Formula & Symmetry & Case & expt. & Method & v$_L$ (polycrystal) [km s⁻¹] & Polycrystalline shear wave velocity [km s⁻¹] & Debye temperature from elastic constants [K] \\
\hline
RuV$_2$W & Fm-3m, No. 225 & - & - & PET-OMAD-S (machine-learned potential) & 5.866 & 3.171 & 441.2 \\
rock-salt CaSe & - & -1.2% biaxial strain in the (001) plane & - & PBEsol & 5.137 & 3.022 & 342.6 \\
sphalerite ZnTe & - & -0.5% biaxial strain in the (110) plane & ZnTe (F-43m): Debye temperature = 225 K (from low-temperature elastic constants, on a single crystal); unstrained ZnTe (F-43m): longitudinal speed of sound = 3.8 km/s (298 K) & PBEsol & 3.855 & 2.046 & 225.0 \\
α-MgH$_2$ & P4$_2$/mnm, No. 136 & +6.75% shear strain between [001] and [100] & - & PBEsol & 8.033 & 4.683 & 717.6 \\
CaF2 & Fm-3m & at 4 GPa & CaF2 (Fm-3m) at ambient pressure: transverse speed of sound = 3.64 km/s (isotropic average), Debye temperature = 479 K (calorimetric, high-temperature value from specific heat); CaF2 (fluorite, Fm-3m) at ambient pressure: longitudinal speed of sound = 6.68 km/s & PET-OMAD-S (machine-learned potential) & 7.159 & 3.822 & 544.7 \\
half-Heusler BiNiY & - & - & - & PET-OMAD-S (machine-learned potential) & 4.180 & 2.425 & 286.9 \\
rock-salt NbC & Fm-3m, No. 225 & at 7.5 GPa & NbC (Fm-3m) at ambient pressure: Debye temperature = 742 K (from elastic constants, per gram-atom of alloy) & PET-OMAD-S (machine-learned potential) & 7.874 & 4.275 & 643.7 \\
fcc Ir & Fm-3m, No. 225 & at 8 GPa & Ir (Fm-3m) at ambient pressure: transverse speed of sound = 3.29 km/s (polycrystal), Debye temperature = 429.62 K (from elastic constants, zero-temperature value, extrapolated from 4 K); Ir (fcc, Fm-3m) at ambient pressure: longitudinal speed of sound = 5380 m/s (293 K) & PET-OMAD-S (machine-learned potential) & 5.838 & 3.464 & 476.5 \\
rock-salt ScSb & Fm-3m & - & - & MACE-MPA-0 (machine-learned potential) & 4.704 & 2.732 & 306.3 \\
Heusler LuCu2In & Fm-3m & - & - & PET-OMAD-S (machine-learned potential) & 3.752 & 1.896 & 246.4 \\
Ga$_4$SbP$_3$ & P-43m, No. 215 & - & - & PBEsol & 5.362 & 3.117 & 367.3 \\
Si3C5 & P-43m & - & - & PET-OMAD-S (machine-learned potential) & 12.82 & 8.373 & 1307 \\